PBEsol run on Au4Al3 in No. 69 finished: theoretical energy band gap = 0.00 eV
r²SCAN-L run on Na3BrI2(110) in No. 139, slab thickness = 12.6 Å finished: ionization potential = 6.12 eV
PBEsol run on Pd3NiSi4 in No. 6, neutral nickel-on-palladium antisite (site 3 of 3), vs. pure elements, 32 atoms/cell finished: formation energy = 0.19 eV
r²SCAN+rVV10 run on FeSi2 in Fm-3m, (110) surface, 5.7 Å film finished: work function φ = 4.90 eV; vs measured: FeSi2 (Cmce): work function 4.7 eV (film, ultraviolet photoelectron spectroscopy)
r²SCAN run on Ti2NbSn in No. 225 finished: unit-cell parameter a = 6.574 Å
HSE06 run on Zn2CrAl3O8 in R-3m finished: unit-cell parameter a = 5.729 Å, lattice constant c = 14.25 Å
SOGGA run on Tl2Se5, slab model of the (010) surface, with a thickness of about 12 Å (remark: doubtful: the gap is so narrow that the bands may be crossed or inverted) finished: theoretical direct band gap = 0.292 eV
r²SCAN run on SrIr5Zn7 in No. 5, indium replacing zinc (next to 5 Ir, 1 Sr and 4 Zn), substitution level 1/14 finished: density of electronic states g(E) within roughly 0.4 eV on either side of the Fermi level = 0.519 states/eV per atom
MACE-MPA-0 (machine-learned potential) run on NiNbP2 in P63/mmc, W substituting for Nb, 1 in 8 finished: substitution energy = 1.52 eV
OFR2 run on Mg4La2PtCu in No. 38 finished: ΔH_f = -0.45 eV/atom
LAK run on Mg2MnI3Br3 in No. 1 (remark: doubtful: it includes the strain energy of another functional's geometry) finished: ΔH_f = -1.45 eV/atom
PET-OMat-S (machine-learned potential) run on zinc-blende AlP in F-43m, W substituting for Al, 1 in 27 finished: substitution energy = 3.64 eV
vdW-DF3-opt1 run on BaMg6Ag2Au2 in No. 38 finished: density of electronic states g(E) within roughly 0.4 eV on either side of the Fermi level = 0.511 states/eV per atom
r²SCAN run on Rh3CoAl4 in No. 123 finished: density of electronic states g(E) within roughly 0.4 eV on either side of the Fermi level = 0.253 states/eV per atom, spin polarisation near the Fermi level = 24.92 %, highest spin magnetic moment among all atomic sites = 0.708 Bohr magnetons
r²SCAN run on gadolinium orthovanadate in No. 141, chlorine replacing oxygen, substitution level 1/24 finished: total spin moment m_s of the cell = 43 Bohr magnetons, highest spin magnetic moment among all atomic sites = 6.937 Bohr magnetons
HSE06 run on Mg2Cd3S4Se(11-20) in No. 160, slab thickness = 4.1 Å finished: theoretical energy band gap = 3.25 eV